Computed values

Q: What does HSE06 give for orthorhombic Ag6Au2Sb [#71]?
A: The calculated energy band gap is 0.0 eV.

Task: estimate the SCAN+rVV10 result for rhombohedral SnSSe [#160] (keeping the WSSe lattice).
Answer: calculated energy band gap 0.0 eV
When SnSSe (alloy, P-3m1) is measured, the band gap is 1.59 eV (nanostructure, diffuse reflectance).